First-principles data

When Ta₂Pd₃Se₈ [Pbam] is calculated with r2SCAN, the band gap pressure coefficient is -98.3 meV/GPa, the calculated dE_g/d ln V is 2.13 eV, the calculated V(∂E_g^dir/∂V) is 1.33 eV and the bulk modulus is 21.7 GPa.
When La₇Br₁₂Cl [R3̄] is calculated with r²SCAN+rVV10, the band gap pressure coefficient is -21.3 meV/GPa, the calculated dE_g/d ln V is 0.60 eV, the calculated V(∂E_g^dir/∂V) is 0.12 eV and the bulk modulus is 27.9 GPa.
When aeschynite-type YCrWO₆ is calculated with r²SCAN+U, the band gap pressure coefficient is -6.6 meV/GPa, the calculated dE_g/d ln V is 1.20 eV, the calculated V(∂E_g^dir/∂V) is 1.17 eV, the normalized volume derivative of the magnetic moment, (V/M)(dM/dV) is 0.18 and the bulk modulus is 181 GPa.
We ran r²SCAN+rVV10 on YAgMgTe3 [P21/m] and found that its band gap pressure coefficient is -46.0 meV/GPa, its calculated dE_g/d ln V is 2.14 eV, its calculated V(∂E_g^dir/∂V) is 2.35 eV and its bulk modulus is 46.6 GPa.
We ran r2SCAN on NaTlO2 [R-3m] and found that its band gap pressure coefficient is 27.6 meV/GPa, its calculated dE_g/d ln V is -2.37 eV, its calculated V(∂E_g^dir/∂V) is -2.88 eV and its bulk modulus is 85.6 GPa.
When ZrMo2O8 (C2/m) is measured, the bulk modulus is 19.1 GPa (δ). When ZrMo₂O₈ [C2/m] is calculated with r²SCAN+rVV10, the band gap pressure coefficient is -33.3 meV/GPa, the calculated dE_g/d ln V is 0.69 eV, the calculated V(∂E_g^dir/∂V) is 0.36 eV and the bulk modulus is 20.7 GPa.
When FeOF [Pmn2₁] is calculated with r²SCAN+U, the band gap pressure coefficient is 0.4 meV/GPa, the calculated dE_g/d ln V is -0.06 eV, the calculated V(∂E_g^dir/∂V) is -0.24 eV, the normalized volume derivative of the magnetic moment, (V/M)(dM/dV) is 0.12 and the bulk modulus is 150 GPa.
We ran r2SCAN on Gd3CuO6 [P-1] and found that its band gap pressure coefficient is 10.4 meV/GPa, its calculated dE_g/d ln V is -1.35 eV, its calculated V(∂E_g^dir/∂V) is -1.64 eV, its normalized volume derivative of the magnetic moment, (V/M)(dM/dV) is 0.02 and its bulk modulus is 130 GPa.
When C₆H₁₀ [P1̄] is calculated with r²SCAN+rVV10, the band gap pressure coefficient is -65.5 meV/GPa, the calculated dE_g/d ln V is 0.68 eV, the calculated V(∂E_g^dir/∂V) is 1.13 eV and the bulk modulus is 10.4 GPa.
When Li4CaB10O16(OH)4 [Pnc2] is calculated with r2SCAN, the band gap pressure coefficient is 36.3 meV/GPa, the calculated dE_g/d ln V is -2.37 eV, the calculated V(∂E_g^dir/∂V) is -2.37 eV and the bulk modulus is 65.4 GPa.
When Ba₃SrBi₂O₉ [P3̄m1] is calculated with r2SCAN, the band gap pressure coefficient is 52.5 meV/GPa, the calculated dE_g/d ln V is -5.15 eV, the calculated V(∂E_g^dir/∂V) is -4.60 eV and the bulk modulus is 98.1 GPa.
Experimentally, Ca2SiO4 (P21/c) has a bulk modulus of 103 GPa (powder). When Ca2SiO4 [P21/m] is calculated with r2SCAN, the band gap pressure coefficient is 76.6 meV/GPa, the calculated dE_g/d ln V is -5.72 eV, the calculated V(∂E_g^dir/∂V) is -5.69 eV and the bulk modulus is 74.6 GPa.
We ran r²SCAN+rVV10 on Ag2TeS3 [Cmc21] and found that its band gap pressure coefficient is -23.7 meV/GPa, its calculated dE_g/d ln V is 0.70 eV, its calculated V(∂E_g^dir/∂V) is -1.89 eV and its bulk modulus is 29.6 GPa.
We ran r2SCAN on K3EuV2O8 [P21/m] and found that its band gap pressure coefficient is 6.9 meV/GPa, its calculated dE_g/d ln V is -0.32 eV, its calculated V(∂E_g^dir/∂V) is -0.40 eV, its normalized volume derivative of the magnetic moment, (V/M)(dM/dV) is 0.09 and its bulk modulus is 46.2 GPa.
We ran r²SCAN+rVV10 on GaBr₃ [P2₁/c] and found that its band gap pressure coefficient is -106 meV/GPa, its calculated dE_g/d ln V is 1.04 eV, its calculated V(∂E_g^dir/∂V) is 1.11 eV and its bulk modulus is 9.8 GPa.
We ran r²SCAN+rVV10 on K₅AgO₂Te [P4/mmm] and found that its band gap pressure coefficient is -31.9 meV/GPa, its calculated dE_g/d ln V is 0.82 eV, its calculated V(∂E_g^dir/∂V) is 0.59 eV and its bulk modulus is 25.7 GPa.